DFT results

1. InLiO2 [P63/mmc]: CAM-B3LYP calculated bandgap 6.4 eV; vs measured: InLiO2 (tetragonal, I41/amd): band gap 4.0 eV (powder, UV-vis diffuse reflectance)
2. monoclinic BaBiO3 [C2/m], at 12 GPa: OFR2 calculated lowest direct band-gap energy E_dir 1.404 eV
3. D019 Ni3Sn: DFT-LDA average DOS within approximately ±0.2 eV of the Fermi level 0.551 states/eV per atom
4. CaZrN2 [P4/mmm], P2/m order with 67% unlike pairs: r2SCAN meta-GGA volume per atom 13 Å^3/atom
5. ordered MgSb0.5As1.5 [Cmc2_1], at 0.5 GPa: HSE06 hybrid DFT a 12.83 Å, cell parameter along the b axis 7.356 Å, c-axis lattice parameter 6.930 Å, ρ_calc 4.013 g/cm³, average nearest-neighbor distance 2.569 Å, min. Sb–1NN distance 2.536 Å
6. HfSn2S4Se2 [C2/m]: HSE06+D3 calculated bandgap 1.3 eV
7. Lu3CuSiSe7 [P6_3]: N12 mh* (harmonic average over directions) 0.666 mₑ
8. CaPtN [P4_2/mmc], on the lattice of BaPtN: r2SCAN meta-GGA bulk modulus B0 51 GPa
9. V5Rh6Ni [Immm], -2% uniaxial strain along [100]: HSE06 hybrid DFT volume per atom 13 Å^3/atom
10. K3Ag3SbAs [R3m], at 4.5 GPa: r²SCAN+SOC volume per atom 26 Å^3/atom
11. Sr2Ti2O5 [Pmmm]: PET-OMat-S (machine-learned potential) volume per atom 14 Å^3/atom
12. Ag2Cr2TiSe6 [P-31m]: DFT-LDA average DOS within approximately ±0.4 eV of the Fermi level 0.313 states/eV per atom, spin polarisation near the Fermi level 19.65 %, maximum site-projected spin moment 2.642 μ_B
13. Co2PtNi4 [Imm2]: PBEsol+DMFT maximum dynamically screened moment of a d shell in the paramagnetic state 1.277 μ_B, max. instantaneous d moment 1.762 μ_B, quasiparticle mass enhancement 2.613
14. C2H6Zn [P21/c], at 2 GPa: rVV10 (remark: doubtful) mh* (harmonic average over directions) 1.923 mₑ
15. C5H4Br2OS2 [C2/c], at 4 GPa: r²SCAN+D3(BJ) (remark: without LO-TO splitting) top zone-centre optical mode 3229 cm-1
16. Ru5Rh3 [Im-3m]: GGA-PBEsol volume per atom 14 Å^3/atom